DFT results

| compound | symmetry | case | method | remark | result | expt. |
|---|---|---|---|---|---|---|
| C | C2/m | - | DFT (PBEsol) | - | calculated E$_{g}$ (direct) 4.562 eV | C (diamond, Fd-3m): smallest direct gap = 7.4 eV (300 K) |
| SrSn$_{2}$Te$_{3}$ | P-3m1, #164 | - | HSE12 | - | calculated E$_{g}$ (direct) 1.194 eV; hole eff. mass (directional harmonic avg.) 0.186 m_e; VRH shear modulus G 25.62 GPa; Hill Young's modulus E$_{H}$ 63.62 GPa; elastic constant C$_{11}$ 72.42 GPa; elastic constant C$_{12}$ 18.29 GPa | - |
| copper zinc tin sulfide | Ama2, #40 | - | r2SCAN meta-GGA | - | calculated E$_{g}$ (direct) 0.203 eV | - |
| ordered Rb$_{0.5}$K$_{0.5}$AgTe | P-3m1, #164 | - | B3PW91 | - | calculated E$_{g}$ (direct) 1.657 eV | - |
| W4S3Se5 | Pm | -1.6% biaxial strain in the (001) plane | DFT-LDA | - | calculated E$_{g}$ (direct) 1.153 eV | - |
| MgGe$_{2}$O$_{5}$ | P-1, #2 | - | r2SCAN meta-GGA | - | calculated E$_{g}$ (direct) 3.463 eV | - |
| WOBr4 | I4 | -2.25% biaxial strain in the (001) plane | GLLB-SC | - | calculated E$_{g}$ (direct) 1.773 eV | - |
| tausonite (STO) | - | +1.2% biaxial strain parallel to (111) | GW (G0W0 from r2SCAN) | - | calculated E$_{g}$ (direct) 3.686 eV | unstrained SrTiO3 (cubic perovskite, Pm-3m): smallest direct gap = 3.75 eV |
| AgBC$_{4}$PN$_{3}$ | R3m, #160 | ε_[11-20] = -1.2%, uniaxial | HSE06 hybrid DFT | - | calculated E$_{g}$ (direct) 5.200 eV; strain energy 0.157 meV per atom; uniaxial stress (tension positive) -0.158 GPa | - |
| zinc orthovanadate | R-3m, #166 | -2% biaxial strain parallel to (0001) | RS-DDH | - | calculated E$_{g}$ (direct) 5.172 eV | unstrained Zn3V2O8 (Cmce): band gap = 2.96 eV (powder, UV-vis absorption edge with integrating sphere) |
| Cl<sub>6</sub>Li<sub>2</sub>Pt | Fm-3m, cubic | - | DFT-LDA | - | calculated E$_{g}$ (direct) 1.335 eV | - |
| TiGeSe4O12 | P-1 | - | HSE06 hybrid DFT | - | calculated E$_{g}$ (direct) 4.549 eV | - |
| ordered HfGe$_{0.5}$Si$_{0.5}$O$_{4}$ | I-4, #82 | - | DFT-LDA | - | calculated E$_{g}$ (direct) 4.509 eV | - |
| AuCl3 | P21/c | at 8 GPa | GW (G0W0 from r2SCAN) | - | calculated E$_{g}$ (direct) 2.391 eV | - |
| Zn$_{3}$P$_{2}$O$_{8}$ | P-1, #2 | -2.25% strain along [010], no Poisson relaxation | GW (G0W0 from r2SCAN) | doubtful: the pseudopotential, basis or grid may have caused an error | calculated E$_{g}$ (direct) 6.440 eV | - |
| rhombohedral KNbO3 | R3m | +2.25% shear strain between [11-20] and [1-100] | rSCAN | - | calculated E$_{g}$ (direct) 3.799 eV | - |